With HSE03, we obtain for O4TiV [#119] a calculated energy gap of 0.00 eV. With PBEsol, we obtain for GdRbS2(11-20) [#166] (4.1 Å slab) a conduction band minimum below the vacuum level of 2.84 eV. Calculations on CaFe2O12Si4 [#5] with r2SCAN (remark: not the ground state) yield a lattice parameter along the a axis of 9.673 angstrom, a b of 8.825 angstrom and a lattice parameter c of 5.280 angstrom. Calculations on Ge2PdPt(100) [#31] (7.4 Å slab) with PBE yield a surface formation energy of 1.11 J/m2. With LDA, we obtain for PbS2Se2Ti [#156] a density of states within about 0.4 eV of the Fermi energy of 0.438 states/eV per atom. Calculations on the Ge_Si[0] defect in Ge2N4Si [#9] (simulation box of 28 atoms) with HSE06@PBE yield a calculated largest eigenvalue gap in the neighborhood of the Fermi level of 3.619 eV and a calculated gap between the highest occupied and lowest unoccupied levels of 3.619 eV. Calculations on Zn3CdO4 [Pm-3m] with r2SCAN yield a GH of 66.31 GPa, a VRH Young's modulus of 176.9 GPa, a highest Γ-point phonon frequency of the simulation cell of 548.9 1/cm, a VRH Poisson's ratio of 0.334, a longitudinal wave speed cL in a polycrystal of 6.067 km s⁻¹ and a polycrystalline shear wave velocity of 3.030 km s⁻¹. With PBEsol, we obtain for chalcopyrite AlCuSe2(110) (5.9 Å slab) an avg. NN distance rNN of 2.358 angstrom, a height difference between the highest and lowest nuclei in the film of 4.580 angstrom and a separation of the closest pair of atoms of 2.324 angstrom. Calculations on a thin film exposing the (11-20) face of Zr (~8 Å thick) with PBEsol yield a density of states within about 0.2 eV of the Fermi energy of 1.201 states/eV per atom. Calculations on a two-dimensional (2D) nanosheet of AlSe4V [#10] (1L) with LDA yield a net spin moment of 0.00 μB per atom. Calculations on the Pb_Al defect (next to 8 Al and 4 Ta) in Al6TaTi [#123] (substituted fraction x = 1/24) with r2SCAN (remark: doubtful: it includes the strain energy of another functional's geometry) yield a substitutional energy of 2.57 eV. With CHGNet 0.3.0 (machine-learned potential), we obtain for the (001) surface of Ag [Fm-3m] (8.1 Å film) a surface formation energy of 0.56 J/m2. As measured, Ag (Fm-3m) has a mean surface energy of 1.12 J/m² (at the melting point). With MACE-MPA-0+D3(BJ) (machine-learned potential), we obtain for the V_S[0] defect (site 1 of 2) in ordered ZnS0.5Se0.5 [#156] (vs. pure elements, 32 atoms/cell) a ΔEf of 4.03 eV. With PBE, we obtain for Ge2IrPt(100) [#31] (3.7 Å slab) a calculated energy gap of 0.00 eV. Calculations on the (010) surface of PdSeS [P212121] (11.5 Å film) with PBE (remark: doubtful: it includes the strain energy of another functional's geometry) yield a surface formation energy of 0.50 J/m2. Calculations on Ga5P2NAs2 [Pm] with PBE yield an enthalpy of mixing ΔH_mix from the R3m end members Ga5P3As2 and Ga5N3As2 of 45.21 meV atom⁻¹. With PBE0@PBE, we obtain for ferroelectric LiO3Ta(11-20) [#161] (10.3 Å slab) a calculated energy gap of 6.01 eV. Experiment gives bulk LiO3Ta (near-stoichiometric ferroelectric LiO3Ta, R3c) an optical gap of 4.7 eV (UV-visible-NIR absorption). Calculations on AuCuSn2 [#164] with MACE-MPA-0 (machine-learned potential) yield an average volume per atom of 21.5 Å³/atom. Calculations on the Sn_Mg defect in GaLaMg [#157] (substituted fraction x = 1/9) with PET-OMat-S (machine-learned potential) yield a substitutional energy of -0.59 eV. With revPBE, we obtain for ordered Cs0.5Rb0.5I(11-20) [#166] (5.4 Å slab) (remark: doubtful: it includes the strain energy of another functional's geometry) a surface formation energy of 0.13 J/m2. Calculations on the Sb_Mo defect in ordered Mo0.5W0.5S2 [#187] (doped at 1 in 4, biaxially strained by -1% in the (0001) plane) with HSE06 (remark: doubtful: the step to a band edge, which was taken from another method's bands, may not hold here) yield a calculated gap between the highest occupied and lowest unoccupied levels of 0.000 eV. With PBEsol, we obtain for the Cl_O defect in sinoite (N2OSi2) (substituted fraction x = 1/6) a calculated largest eigenvalue gap in the neighborhood of the Fermi level of 3.725 eV and a calculated gap between the highest occupied and lowest unoccupied levels of 0.227 eV. With LDA, we obtain for the V_Cd[0] defect in spinel Cd2O4Sn (simulation box of 28 atoms) a total spin moment ms of the cell of 1.995 μ_B and a highest spin moment of any atom of 0.151 μ_B. Calculations on ordered Cd0.2Zn0.8S [#119] with PBE yield an elastic constant C13 of 54.91 GPa, an elastic constant C33 of 92.20 GPa and an elastic constant C44 of 38.41 GPa. With rev-vdW-DF2, we obtain for a two-dimensional (2D) nanosheet of S4VW [#59] (2-layer-thick film) a work function Φ of 6.08 eV. Calculations on delta-NW(11-20) [#187] (10.0 Å slab) with PET-OMAD-S (machine-learned potential) yield a surface formation energy of 1.88 J/m2. With PBE, we obtain for O4SiZr [#65] a GH of 121.1 GPa and a VRH Young's modulus of 309.2 GPa. In experiments on O4SiZr (I41/amd), the shear modulus is 109.3 GPa (single crystal, 295 K, Voigt-Reuss-Hill average of measured adiabatic elastic constants). In experiments on O4SiZr (zircon, I41/amd), the Young's modulus is 195 GPa (298 K). With RPBE+D3, we obtain for α-quartz O2Si(0001) [#154] (5.5 Å slab) a calculated energy gap of 3.66 eV. Experimentally, bulk O2Si (quartz, P3121) has a band gap of 9.0 eV (approximate). With PET-OMAD-S (machine-learned potential), we obtain for the (100) surface of In4AlP2As3 [C2] (14.0 Å film) a surface formation energy of 0.85 J/m2. With PBE, we obtain for H4MnNa(010) [#65] (10.2 Å slab) (remark: doubtful: it includes the strain energy of another functional's geometry) a surface formation energy of 0.06 J/m2. With WC, we obtain for A-type Lu2O3(0001) [#164] (5.7 Å slab) (remark: doubtful: it includes the strain energy of another functional's geometry) a surface formation energy of 0.97 J/m2. With PBEsol, we obtain for AlCo2Si2(0001) [#164] (4.6 Å slab) (remark: doubtful: it includes the strain energy of another functional's geometry) a surface formation energy of 1.77 J/m2.